Simulation summary

Crystal	Symmetry	System	Functional	Remark	ω_max(Γ) [cm-1]	experiment
chromium oxybromide	-	two-dimensional crystal	r2SCAN meta-GGA	without LO-TO splitting	609	-
PbCdSe2	#166	-	DFT (PBEsol)	without LO-TO splitting	152	-
hexagonal germania	-	-	DFT (PBEsol)	without LO-TO splitting	903	highest zone-centre phonon = 960 cm⁻¹ (Raman)
iron(II) selenide	-	two-dimensional crystal, -1.5% equibiaxial in-plane strain	PET-OMat-S (machine-learned potential)	without LO-TO splitting	330	-
ordered Hf0.25Ti0.75Si2	#21	-	PET-MAD-S 1.6 (machine-learned potential)	without LO-TO splitting	410	-
ScCu2InO4	P-3m1	+2% biaxial strain in the (0001) plane	MACE-MPA-0 (machine-learned potential)	without LO-TO splitting	674	-
W2CaSrSe6	#123	-	PET-OMAD-S (machine-learned potential)	without LO-TO splitting	334	-
Al3P2As	#44	-	GFN1-xTB (tight binding)	without LO-TO splitting	402	-
Cd2CaSb2	#164	with the lattice vectors of CaMn2Sb2	DFT (PBEsol)	without LO-TO splitting	207	-
barium monosilicide	#63	-	SevenNet-l3i5 (machine-learned potential)	without LO-TO splitting	255	-
AgCuCl2	P3m1	at 6 GPa	DFT (PBE)	without LO-TO splitting	317	-
α-cesium lead triiodide	#221	-	PBE+D3(BJ)	without LO-TO splitting	73	-
graphite (C)	P63/mmc	-	GFN1-xTB (tight binding)	doubtful: differences from other cells or methods may come from unequal k-meshes, smearings or other settings; without LO-TO splitting	1423	highest zone-centre phonon = 1588 cm⁻¹ (hexagonal graphite, 298 K, E1u mode, infrared-active, infrared reflectance)
Sn8AuCo	#21	-	PET-OMat-S (machine-learned potential)	without LO-TO splitting	184	-
ordered Si0.5Sn0.5	#69	-3.6% biaxial (010) strain at constant perpendicular cell length	PET-OMat-S (machine-learned potential)	without LO-TO splitting	466	-
wurtzite gallium(III) nitride	#186	-	DFT-LDA	without LO-TO splitting	698	highest zone-centre phonon = 692 cm⁻¹ (300 K, inelastic x-ray scattering)